Ga4Al6BiSb7As2 (#1) by r²SCANh (remark: without LO-TO splitting) => ω_max(Γ) 348 cm-1
LiGaTi2O6 (#146) by r²SCANh (remark: without LO-TO splitting) => ω_max(Γ) 772 cm-1
Bi3Fe2GaO9 (#9) by r²SCAN+U (remark: without LO-TO splitting) => ω_max(Γ) 667 cm-1
BeAlBS4 (#82) by r²SCAN (remark: without LO-TO splitting) => ω_max(Γ) 657 cm-1
nickel tungsten oxide (NiWO4) (#13) by r²SCAN+U (remark: without LO-TO splitting) => ω_max(Γ) 893 cm-1 [experiment: highest zone-centre phonon 887 cm⁻¹ (powder, Raman scattering)]
CuGaTi2O6 (#12) by r²SCAN (remark: without LO-TO splitting) => ω_max(Γ) 712 cm-1
Hg2GaSCl2 (#12) by HSEsol (remark: without LO-TO splitting) => ω_max(Γ) 385 cm-1
tellurium(IV) oxide (TeO2) (#109) by HSE06 (remark: without LO-TO splitting) => ω_max(Γ) 841 cm-1 [experiment: TeO2 (P43212): highest zone-centre phonon 786 cm⁻¹ (single crystal, 85 K, Raman scattering)]
TlSb3S5 (#14) by r²SCAN+rVV10 (remark: without LO-TO splitting) => ω_max(Γ) 339 cm-1
Zr2TiO6 (#60) by r²SCAN (remark: without LO-TO splitting) => ω_max(Γ) 843 cm-1
Rb3KBa4Ti4Nb4O24 (#8) by r²SCAN (remark: without LO-TO splitting) => ω_max(Γ) 829 cm-1
ZnTiMoO6 (#146) by r²SCANh (remark: without LO-TO splitting) => ω_max(Γ) 894 cm-1
RbLuZnF6 (Imma) by PBE0 (remark: without LO-TO splitting) => ω_max(Γ) 542 cm-1
zinc orthosilicate (Zn2SiO4) (#62) by r²SCAN (remark: without LO-TO splitting) => ω_max(Γ) 955 cm-1
RbNbO3 (Cmcm) by r²SCANh (remark: without LO-TO splitting) => ω_max(Γ) 898 cm-1
strontium metatantalate (SrTa2O6) (#162) by HSE06 (remark: without LO-TO splitting) => ω_max(Γ) 781 cm-1
SrClF5 (P-1) by PBE0 (remark: without LO-TO splitting) => ω_max(Γ) 733 cm-1
sodium auride (NaAu) (#225) by r²SCANh (remark: without LO-TO splitting) => ω_max(Γ) 149 cm-1
Cs2MgTe2 (#36) by r²SCAN+rVV10 (remark: without LO-TO splitting) => ω_max(Γ) 227 cm-1
Zr7TiNb8O24N8 (P1) by HSE06 (remark: without LO-TO splitting) => ω_max(Γ) 829 cm-1
SrV10O15 (#64) by r²SCAN+U (remark: without LO-TO splitting) => ω_max(Γ) 660 cm-1
Zn8(NH2)8ClF7 (#1) by r²SCAN (remark: without LO-TO splitting) => ω_max(Γ) 3532 cm-1
Na6Cu3ZrTi2O12 (#12) by r²SCAN (remark: without LO-TO splitting) => ω_max(Γ) 651 cm-1
Ba6Hf5TaO17N (#47) by r²SCAN (remark: without LO-TO splitting) => ω_max(Γ) 780 cm-1